First-principles data

| compound | space group | case | method | remark | result | experiment |
|---|---|---|---|---|---|---|
| SrZn5 | P6/mmm | - | DFT (LDA) | doubtful | density of states within about 0.2 eV of the Fermi level 0.318 states/eV per atom | - |
| K2HfTaO6 | Fm-3m | - | hybrid DFT (HSE06) | - | density of states within about 0.2 eV of the Fermi level 0.446 states/eV per atom; shear modulus (Hill average) 103.1 GPa; Young's modulus (Hill average) 258.7 GPa; elastic constant C11 386.2 GPa; elastic constant C12 70.41 GPa; elastic constant C44 77.03 GPa | - |
| ZrZn2 | P63/mmc | - | r2SCAN+SOC | - | density of states within about 0.2 eV of the Fermi level 0.310 states/eV per atom | - |
| L10 FePt | - | +1% uniaxial strain along [100] | r2SCAN+SOC | - | density of states within about 0.2 eV of the Fermi level 0.633 states/eV per atom; largest spin moment on one atom 3.257 μB; largest orbital moment on one atom, in size 0.059 μB | FePt (P4/mmm): ordered moment 2.8 μB (for Fe, by neutron diffraction, on a bulk sample) |
| AgCo2Al3 | P4/mmm | - | MS2 | - | density of states within about 0.2 eV of the Fermi level 0.461 states/eV per atom | - |
| ScZrW4 | F-43m | -0.75% biaxial strain in the (111) plane | r2SCAN+SOC | - | density of states within about 0.2 eV of the Fermi level 0.604 states/eV per atom; energy relative to the unstrained cell 2.389 meV/atom; mean in-plane stress, positive in tension -2.772 GPa | - |
| ZnHfSb | P4/nmm | - | vdW-DF3-opt2 | - | density of states within about 0.2 eV of the Fermi level 0.384 states/eV per atom | - |
| Ti3N | Cmmm | - | DFT (r2SCAN) | - | density of states within about 0.2 eV of the Fermi level 0.566 states/eV per atom; mean Fermi velocity 3.059 10⁵ m/s; Drude plasma energy (mean over directions) 3.573 eV; resistivity times mean free path, ρλ (mean over directions) 14.48 10⁻¹⁶ Ω m² | - |